r2SCAN+rVV10 with HSE06 band edges predicts that I4/m Ti₅Se₄(100)/F-43m SiGe(110) (remark: this method failed a lab check: a barrier's change between two metals on one substrate) has a φBn of 0.741 eV and a φBp of 0.267 eV.

r2SCAN+rVV10 with HSE06 band edges gives Fm-3m YN(100) on top of Pca2₁ ZrO₂(110), fit 2 a valence band offset of YN with respect to ZrO₂ of 2.31 eV and a conduction band offset of YN with respect to ZrO₂ of -2.13 eV.

r2SCAN meta-GGA predicts that silica in Pn-3m, cubic has a shear modulus of elasticity of 147 GPa and an E of 380 GPa. Experiment gives SiO2 (amorphous, vitreous silica) a Young's modulus of 72 GPa. Experiment gives SiO2 (amorphous, vitreous) a shear modulus of 31 GPa (298 K).

r2SCAN+rVV10 with HSE06 band edges gives P-4m2 CdZnTe₂(112) [zincblende (110)] on top of F-43m ZnTe(110) a valence band offset of CdZnTe₂ with respect to ZnTe of 0.0293 eV and a conduction band offset of CdZnTe₂ with respect to ZnTe of -0.475 eV.

r2SCAN+rVV10 with HSE06 band edges gives P21/c SrBiO3(010) on Pm-3m BaSnO3(110) a valence band offset of SrBiO₃ with respect to BaSnO₃ of 1.68 eV and a conduction band offset of SrBiO₃ with respect to BaSnO₃ of 0.190 eV.

r2SCAN+rVV10 with HSE06 band edges gives P3₁21 BeF₂(10-11) on top of P4₂/mnm SnO₂(100) a valence band offset of BeF₂ with respect to SnO₂ of -2.68 eV and a conduction band offset of BeF₂ with respect to SnO₂ of 5.54 eV.

HSE06 with spin–orbit coupling predicts that In₀.₆₂₅Al₀.₂₅Ga₀.₁₂₅As/InₓAl₁₋ₓAs (x = 0.625) grown on InP(001) has a conduction band offset of In₀.₆₂₅Al₀.₃₇₅As with respect to In₀.₆₂₅Al₀.₂₅Ga₀.₁₂₅As of 0.161 eV, a valence band offset of In₀.₆₂₅Al₀.₂₅Ga₀.₁₂₅As with respect to In₀.₆₂₅Al₀.₃₇₅As of 0.0639 eV, a calculated energy gap of In₀.₆₂₅Al₀.₂₅Ga₀.₁₂₅As of 0.924 eV and a calculated energy gap of In₀.₆₂₅Al₀.₃₇₅As of 1.15 eV.

r2SCAN meta-GGA predicts that Ca₂MgCdZr₂Ti₂O₁₂ in P4₂, tetragonal has a density of 4.89 g/cm^3, a signed distance to the hull of all other phases (positive above) of 51 meV per atom and an E_coh of 6.31 eV per atom.

r2SCAN+rVV10 with HSE06 band edges gives Fd-3m NdMg₂(100)/F-43m AlSb(100), fit 2 (remark: this method failed a lab check: a barrier's change between two metals on one substrate; 4f levels left out) a φBn of 0.704 eV and a φBp of 0.851 eV.

HSE06 with r2SCAN's spin-orbit shift gives ZrSe3 on SnS2 a calculated energy gap of SnS₂ of 2.46 eV and a calculated energy gap of ZrSe₃ of 1.22 eV.

r2SCAN+rVV10 with HSE06 band edges gives Pmc2₁ AlGaN₂(100) [wurtzite (11-20)] on top of P6₃/mmc K₃P(0001), fit 2 a valence band offset of AlGaN₂ with respect to K₃P of -1.90 eV and a conduction band offset of AlGaN₂ with respect to K₃P of 1.61 eV.

r2SCAN+rVV10 with HSE06 band edges gives Pm-3m CsBr(110) on R-3m RbLuSe2(0001), fit 2 a valence band offset of CsBr with respect to RbLuSe₂ of -2.55 eV and a conduction band offset of CsBr with respect to RbLuSe₂ of 0.357 eV.

r2SCAN+rVV10 gives Fm-3m CdF2(110) on F-43m CuI(110) an interface separation energy of 0.306 J m-2, a d_min (film–substrate) of 2.08 angstrom and an interface dipole potential of -0.693 eV.

r2SCAN with hybrid band edges predicts that amorphous Si0.6La0.4O1.1N0.47 on 4H-SiC (remark: a learned potential made the glass; this method failed a lab check: barrier for electrons) has a conduction band offset of Si₀.₆La₀.₄O₁.₁N₀.₄₇ with respect to 4H-SiC of 1.43 eV.

r2SCAN meta-GGA gives Mn₇C₃ in Pnma, orthorhombic a work of adhesion at the interface with Zn(0001) calculated with the r2SCAN functional of 1.54 J m-2, an interfacial energy with Zn(0001) (r2SCAN) of 0.47 J m-2 and an adhesion-to-cohesion ratio for contact with zinc (0001) at the r²SCAN level of 1.98.

r2SCAN meta-GGA gives WO3 in Pnma a mean atomic volume of 12.9 Å3/atom. In experiments on WO3 (P21/c), the volume is 13.24 Å³/atom (diffraction).

r2SCAN+rVV10 gives Fd-3m Si(100) on Fddd RuAl2(001) an interface separation energy of 2.78 J m-2, a d_min (film–substrate) of 2.27 angstrom and an interface dipole potential of 0.0538 eV.

r2SCAN meta-GGA predicts that Li3Zn2Be8B3O16 in P-4 has a lattice mismatch strain on Ge(001) (best symmetry-preserving match) of 0.5 %, an ε_misfit for the best simple lattice match to Ge(001) without symmetry breaking of 0.5 % and an epitaxial strain on Ge(001) (best simple match) of 0.5 %.

DFT (PBEsol) gives rock salt cadmium oxide a shear modulus of elasticity of 49 GPa and an E of 131 GPa.

r2SCAN meta-GGA predicts that Nb₃SnP₂ in P-6m2, hexagonal has a mean atomic volume of 17.4 Å3/atom.

r2SCAN+rVV10 with HSE06 band edges predicts that Fm-3m Co₂FeAl(100)/Pnma CaZrO₃(010), fit 2 (remark: this method failed a lab check: a barrier's change between two metals on one substrate) has a φBn of 2.06 eV and a φBp of 3.57 eV.

r2SCAN+rVV10 with HSE06 band edges predicts that Fm-3m BaF₂(111) on top of R-3m YOF(0001) has a valence band offset of BaF₂ with respect to YOF of -2.08 eV and a conduction band offset of BaF₂ with respect to YOF of 0.0977 eV.

HSE06 with spin–orbit coupling predicts that In0.1875Ga0.8125As/AlP on GaAs(001) has a conduction band offset of AlP with respect to In₀.₁₈₇₅Ga₀.₈₁₂₅As of -0.142 eV, a valence band offset of In₀.₁₈₇₅Ga₀.₈₁₂₅As with respect to AlP of 0.994 eV, a calculated energy gap of In₀.₁₈₇₅Ga₀.₈₁₂₅As of 1.03 eV and a calculated energy gap of AlP of 1.89 eV.

r2SCAN+rVV10 predicts that the Im-3m Cs(110)/Fm-3m HfB₁₂(110) interface has an interface separation energy of 1.30 J m-2, a d_min (film–substrate) of 3.11 angstrom and a work function difference (Cs minus HfB₁₂) of -3.09 eV.

r2SCAN+rVV10 gives Pm-3m Fe4N(110) on Pm-3m RuAl(110) an interface separation energy of 4.58 J m-2, a d_min (film–substrate) of 2.44 angstrom and a work function difference (Fe₄N minus RuAl) of -0.856 eV.

r2SCAN+rVV10 predicts that the Pm-3m ZrRu(110)/F-43m ZnS(110) interface (remark: this method failed a lab check: work of separation) has an interface separation energy of 2.13 J m-2.

rev-vdW-DF2 gives NaB₁₃C₂ in Imma, orthorhombic a net magnetization of 0.00 Bohr magnetons per atom.

r2SCAN+rVV10 predicts that the Fm-3m LiCl(100)/I4/mmm Ca₂ZnN₂(001) interface, fit 2 has an interface separation energy of 0.403 J m-2, a d_min (film–substrate) of 1.89 angstrom and an interface dipole potential of 0.490 eV.

r2SCAN meta-GGA predicts that the (111) facet of ZrReSi in P4/nmm, tetragonal has a surface energy of 1.73 J m-2.

r2SCAN+rVV10 gives the TiS₂/single-layer GaTe junction an energy per unit area to separate the interface into unrelaxed slabs of 0.248 J m-2, an equilibrium interlayer distance deq of 3.46 angstrom, a contact work function of 5.93 eV and a vacuum level change (sheet-covered minus bare surface) of -0.669 eV.

a dielectric-dependent hybrid with spin–orbit coupling gives CaSnO₃/PbTiO₃ grown on BaHf₀.₂₅Ti₀.₇₅O₃(001) a valence band offset of CaSnO₃ with respect to PbTiO₃ of -1.88 eV, a calculated energy gap of CaSnO₃ of 4.60 eV and a calculated energy gap of PbTiO₃ of 2.30 eV.

a dielectric-dependent hybrid with spin–orbit coupling predicts that PbTiO3/CaHfO3 on SrTiO3(001) (remark: this method failed a lab check: barrier for electrons) has a conduction band offset of CaHfO₃ with respect to PbTiO₃ of 2.88 eV.